DFT results

Formula; Space group; System; Theory; Cell volume per atom [Å³ per atom]; experiment
HfN2Ti; C2, #5; -2.4% equibiaxial strain in (001); PET-MAD-S 1.6 (machine-learned potential); 10; -
δ-vanadium(V) oxide; -; -; LAK; 10; V2O5 (Pmmn): volume 12.65 Å³/atom (diffraction)
FeSi-type RuSi; P213; +0.75% uniaxial strain along [001]; PBE; 13; -
chalcopyrite CdSb2Sn; -; +1.5% equibiaxial strain in (001); optB88-vdW; 37; -
TiWAl; P-6m2; -; PBEsol; 16; -
BiO6Sn2Ta; Fm-3m, #225; -; PBE; 16; -
GeHf2Ni2Si3; Pm, #6; -; PBE; 16; -
In2GaAs2Sb; P3m1; -; PET-OMAD-S (machine-learned potential); 28; -
hexagonal close-packed osmium; -; -; PBE; 14; volume 13.99 Å³/atom (diffraction)
C4GeSi3; R3m, #160; at 20 GPa; GFN1-xTB (tight binding); 10; -
Cd2Sn4S3Se3; P2/m; +1% biaxial strain in the (100) plane; PBEsol; 24; -
CoCr3O6; Pc, #7; -; PBE+U; 10; -